- costibite CoSSb (Pmn2₁): PBEsol a-axis length 3.583 angstrom, length of lattice vector b 4.787 angstrom, unit-cell edge length c 5.755 angstrom, density 7.158 g/cm³, ⟨d_NN⟩ 2.316 angstrom, shortest Sb–neighbor distance in the first coordination shell 2.455 angstrom; vs measured: a = 3.608, b = 4.873, c = 5.852 Å (diffraction, on the paper's own axes), density 6.87 g/cm³ (marcasite type, 298 K, ordered, mineral costibite, X-ray density)
- Cd₂MgS₅Zn₂ (R3m): MACE-MPA-0 (machine-learned potential) ΔE_f -0.84 eV atom⁻¹
- GaS₄V (Cmcm), -0.8% (001) biaxial strain: PBEsol strain energy E_s 0.841 meV atom⁻¹, mean in-plane normal stress in the tension-positive convention -0.791 GPa
- HfMo₂Ta (P4/mmm), at the lattice parameters of TiTaMo₂: PBE density of electronic states g(E) within roughly 0.2 eV on either side of the Fermi level 1.021 states/eV per atom, average v_F 5.417 10⁵ m/s